| compound | space group | system | measured | functional | result |
|---|---|---|---|---|---|
| NiAgCu6 | Pmm2 | -1% biaxial strain in the (010) plane | - | r2SCAN meta-GGA | lattice constant a 2.587 Å; unit cell dimension b 8.468 Å; cell parameter along the c axis 4.360 Å; mass per unit volume 9.525 g/cm³; average nearest-neighbour interatomic distance 2.500 Å; smallest first-neighbour distance of nickel 2.471 Å |
| monoclinic ordered Cd<sub>0.25</sub>Hg<sub>0.25</sub>Zn<sub>0.5</sub>Te | #8 | +1% biaxial strain in the (001) plane | - | r2SCAN meta-GGA | lattice constant a 15.08 Å; unit cell dimension b 4.521 Å; cell parameter along the c axis 7.681 Å; mass per unit volume 6.155 g/cm³; average nearest-neighbour interatomic distance 2.705 Å; smallest first-neighbour distance of cadmium 2.805 Å |
| Fe2PtNi9 | Cmmm | +3% uniaxial strain along [001] | - | DFT (PBEsol) | lattice constant a 4.951 Å; unit cell dimension b 14.84 Å; cell parameter along the c axis 3.613 Å; mass per unit volume 10.45 g/cm³; average nearest-neighbour interatomic distance 2.426 Å; smallest first-neighbour distance of platinum 2.476 Å |
| orthorhombic RhV | #65 | - | - | r2SCAN meta-GGA | lattice constant a 5.738 Å; unit cell dimension b 6.701 Å; cell parameter along the c axis 2.794 Å; mass per unit volume 9.510 g/cm³; average nearest-neighbour interatomic distance 2.487 Å; smallest first-neighbour distance of vanadium 2.340 Å |
| trigonal ordered In<sub>0.875</sub>Ga<sub>0.125</sub>Se<sub>0.5</sub>S<sub>0.5</sub> | #156 | at 2 GPa | - | HSE06+D3 | lattice constant a 3.860 Å; cell parameter along the c axis 32.24 Å; mass per unit volume 5.259 g/cm³; average nearest-neighbour interatomic distance 2.537 Å; smallest first-neighbour distance of selenium 2.591 Å; maximum distance from Se to its first-shell neighbors 2.595 Å |
| trigonal BaMg<sub>2</sub>AsBi | #156 | Cm order with 50% unlike pairs | - | HSE06 hybrid DFT | lattice constant a 4.677 Å; cell parameter along the c axis 8.014 Å; mass per unit volume 5.138 g/cm³; average nearest-neighbour interatomic distance 2.895 Å |
| orthorhombic C<sub>12</sub>H<sub>8</sub>O<sub>4</sub>S<sub>4</sub> | #20 | +2.4% biaxial strain in the (001) plane | C12H8O4S4 (C2221): a = 3.999, b = 29.96, c = 10.493 Å (293 K, diffraction, on the paper's own axes) | r²SCAN+D3(BJ) | lattice constant a 4.031 Å; unit cell dimension b 30.48 Å; cell parameter along the c axis 10.15 Å; mass per unit volume 1.834 g/cm³; average nearest-neighbour interatomic distance 1.263 Å; smallest first-neighbour distance of oxygen 0.973 Å |
| tetragonal Ir<sub>3</sub>Si | #140 | -2% biaxial strain in the (110) plane | unstrained Ir3Si (I4/mcm): density = 18.511 g/cm³ (X-ray); unstrained Ir3Si (SeTl type, I4/mcm): a = 5.222, c = 7.934 Å | r2SCAN meta-GGA | lattice constant a 5.250 Å; cell parameter along the c axis 7.834 Å; mass per unit volume 18.62 g/cm³; average nearest-neighbour interatomic distance 2.449 Å; smallest first-neighbour distance of iridium 2.388 Å; maximum distance from Ir to its first-shell neighbors 3.095 Å |